{"formula": "NiSi", "sg": "Pmmn", "case": "P = 12 GPa", "xc": "GFN1-xTB (tight binding)", "remark": "doubtful: it relaxed to a cell whose proportions differ from the given one's by over 8%; without LO-TO splitting", "highest zone-center phonon [cm⁻¹]": 371, "experiment": "NiSi (Pnma): highest zone-centre phonon = 398 cm⁻¹ (film, Raman scattering at room temperature)"}
{"formula": "defect chalcopyrite ZnIn2Se4", "case": "(001) plane strained biaxially by +2%", "xc": "PET-OMAD-S (machine-learned potential)", "remark": "without LO-TO splitting", "highest zone-center phonon [cm⁻¹]": 207}
{"formula": "Hf2Zn", "sg": "I4/mmm", "xc": "PBEsol", "remark": "without LO-TO splitting", "highest zone-center phonon [cm⁻¹]": 168}
{"formula": "α-cristobalite SiO2", "case": "[110], [001] shear strain component = +2.25%", "xc": "non-SCC DFTB (tight binding)", "remark": "without LO-TO splitting", "highest zone-center phonon [cm⁻¹]": 1181, "experiment": "unstrained SiO2 (P41212): highest zone-centre phonon = 1196 cm⁻¹ (powder, infrared spectroscopy)"}
{"formula": "C", "sg": "Fd-3m", "xc": "SevenNet-0 (machine-learned potential)", "remark": "without LO-TO splitting", "highest zone-center phonon [cm⁻¹]": 1102, "experiment": "highest zone-centre phonon = 1332 cm⁻¹ (diamond, single crystal, T2g, Raman)"}
{"formula": "ZnHgS2", "sg": "P3m1", "xc": "optB88-vdW", "remark": "without LO-TO splitting", "highest zone-center phonon [cm⁻¹]": 314}
{"formula": "NaYAsBr", "sg": "R3m", "case": "at 2 GPa", "xc": "LDA", "remark": "without LO-TO splitting", "highest zone-center phonon [cm⁻¹]": 218}
{"formula": "1T-HfSe2", "case": "[11-20], [0001] shear strain component = +2.4%", "xc": "rev-vdW-DF2", "remark": "without LO-TO splitting", "highest zone-center phonon [cm⁻¹]": 210}
{"formula": "LiBaTiH6", "sg": "F-43m", "xc": "PET-OMat-S (machine-learned potential)", "remark": "without LO-TO splitting", "highest zone-center phonon [cm⁻¹]": 1389}
{"formula": "SiC", "sg": "R-3m", "xc": "GFN1-xTB (tight binding)", "remark": "without LO-TO splitting", "highest zone-center phonon [cm⁻¹]": 835, "experiment": "SiC (3-layer polytype, F-43m): highest zone-centre phonon = 795 cm⁻¹ (Raman)"}
{"formula": "Ge3Si", "sg": "C2/m", "case": "(100) biaxial strain, ε∥ = +1.6%, ε⊥ = 0", "xc": "PBEsol", "remark": "without LO-TO splitting", "highest zone-center phonon [cm⁻¹]": 430}
{"formula": "GeSSe", "case": "two-dimensional (2D) nanosheet", "xc": "PBEsol", "remark": "without LO-TO splitting", "highest zone-center phonon [cm⁻¹]": 365}
{"formula": "Cs2BaV4O12", "sg": "P4/mmm", "xc": "SevenNet-0 (machine-learned potential)", "remark": "without LO-TO splitting", "highest zone-center phonon [cm⁻¹]": 956}
{"formula": "SnSe", "case": "two-dimensional (2D) nanosheet", "xc": "PET-MAD-S 1.6 (machine-learned potential)", "remark": "without LO-TO splitting", "highest zone-center phonon [cm⁻¹]": 231}
{"formula": "LiIO3", "sg": "P63", "xc": "PBEsol", "remark": "without LO-TO splitting", "highest zone-center phonon [cm⁻¹]": 777, "experiment": "highest zone-centre phonon = 848 cm⁻¹ (single crystal, E1 polar mode, Raman)"}
{"formula": "InGaS2", "sg": "P-6m2", "xc": "PBE+D3", "remark": "without LO-TO splitting", "highest zone-center phonon [cm⁻¹]": 352}
{"formula": "YCd3", "sg": "Fm-3m", "case": "P = 4 GPa", "xc": "PET-OMat-S (machine-learned potential)", "remark": "without LO-TO splitting", "highest zone-center phonon [cm⁻¹]": 167}
{"formula": "PdCo3", "sg": "R-3m", "xc": "MACE-MPA-0 (machine-learned potential)", "remark": "without LO-TO splitting", "highest zone-center phonon [cm⁻¹]": 235}
{"formula": "In3PAs2", "sg": "Pmm2", "case": "-2% biaxial strain in the (001) plane", "xc": "PBEsol", "remark": "without LO-TO splitting", "highest zone-center phonon [cm⁻¹]": 322}
{"formula": "NiAs-type NbS", "case": "(0001) plane strained biaxially by +1%", "xc": "PBEsol", "remark": "without LO-TO splitting", "highest zone-center phonon [cm⁻¹]": 394}
{"formula": "CdZnTe2", "sg": "P3m1", "case": "(0001) plane strained biaxially by +3%", "xc": "PET-OMAD-S (machine-learned potential)", "remark": "without LO-TO splitting", "highest zone-center phonon [cm⁻¹]": 170}
{"formula": "WSeTe", "case": "two-dimensional (2D) nanosheet", "xc": "PET-OMat-S (machine-learned potential)", "remark": "without LO-TO splitting", "highest zone-center phonon [cm⁻¹]": 276}
{"formula": "B2NSb", "sg": "P-6m2", "xc": "rev-vdW-DF2", "remark": "without LO-TO splitting", "highest zone-center phonon [cm⁻¹]": 1025}
{"formula": "zinc-blende SiGe", "sg": "F-43m", "xc": "PBEsol", "remark": "without LO-TO splitting", "highest zone-center phonon [cm⁻¹]": 410, "experiment": "Si0.5Ge0.5 (diamond-type random alloy, Fd-3m): highest zone-centre phonon = 490 cm⁻¹ (film, 300 K, Raman scattering)"}